Simulation summary

When Ag (elemental silver) is calculated with DFT-PBEsol (remark: doubtful), the electron-phonon mass enhancement parameter λ is 0.121. Experimentally, Ag (Fm-3m) has an electron–phonon coupling constant of 0.1 (empirical, from tunnelling, Tc and specific heat). We ran DFT-r2SCAN on B2 CuPd (#221) and found that its electron-phonon mass enhancement parameter λ is 0.096 and its conduction-electron mean free path at 300 K is 34.94 nm. When WP (tungsten phosphide) (#194) is calculated with DFT-r2SCAN (remark: doubtful), the electron-phonon mass enhancement parameter λ is 0.624. When WP (Pnma) is measured, the electron–phonon coupling constant is 0.453 (single crystal, by McMillan's formula, McMillan formula). We ran DFT-PBEsol on LaIn3 (Pm-3m) (remark: doubtful) and found that its electron-phonon mass enhancement parameter λ is 0.466. Experiment gives it an electron–phonon coupling constant of 0.44 (by McMillan's formula, from Tc and heat capacity). When fluorite-type scandium dihydride (#225) is calculated with DFT-PBEsol, the electron-phonon mass enhancement parameter λ is 0.247 and the conduction-electron mean free path at 300 K is 11.54 nm. When B2 CuSc is calculated with DFT-r2SCAN, the electron-phonon mass enhancement parameter λ is 0.475 and the conduction-electron mean free path at 300 K is 4.433 nm. When rock-salt ZrC (Fm-3m) is calculated with DFT-r2SCAN, the electron-phonon mass enhancement parameter λ is 0.192 and the conduction-electron mean free path at 300 K is 21.10 nm. When merenskyite (palladium ditelluride) (-4.5% uniaxial strain along [11-20], other dimensions held) is calculated with DFT-PBEsol, the electron-phonon mass enhancement parameter λ is 0.448 and the conduction-electron mean free path at 300 K is 9.554 nm. Measurements on unstrained PdTe2 (P-3m1) find an electron–phonon coupling constant of 0.59 (polycrystal, by McMillan's formula, McMillan formula with mu* = 0.13). We ran DFT-r2SCAN on rock-salt ScAs (Fm-3m) and found that its electron-phonon mass enhancement parameter λ is 0.099 and its conduction-electron mean free path at 300 K is 31.26 nm. We ran DFT-r2SCAN on CsCl-type ruthenium monosilicide (#221) and found that its electron-phonon mass enhancement parameter λ is 0.159 and its conduction-electron mean free path at 300 K is 42.17 nm. When CsCl-type AuY is calculated with DFT-PBEsol (remark: doubtful), the electron-phonon mass enhancement parameter λ is 0.650 and the conduction-electron mean free path at 300 K is 4.447 nm. We ran DFT-PBEsol on B2 RhMg (remark: doubtful) and found that its electron-phonon mass enhancement parameter λ is 0.190. We ran DFT-r2SCAN on beta-lithium aluminide (#227) (at 15 GPa) and found that its electron-phonon mass enhancement parameter λ is 0.171 and its conduction-electron mean free path at 300 K is 20.13 nm. When ZnBa (#221) is calculated with DFT-r2SCAN, the electron-phonon mass enhancement parameter λ is 0.571 and the conduction-electron mean free path at 300 K is 5.289 nm. We ran DFT-PBEsol on L12 ScPd3 (Pm-3m) and found that its electron-phonon mass enhancement parameter λ is 0.246 and its conduction-electron mean free path at 300 K is 14.24 nm. When Ga (gallium) (#64) is calculated with DFT-PBEsol, the electron-phonon mass enhancement parameter λ is 0.439 and the conduction-electron mean free path at 300 K is 12.76 nm. In the lab, Ga (Cmce) shows an electron–phonon coupling constant of 0.42 (crystalline state).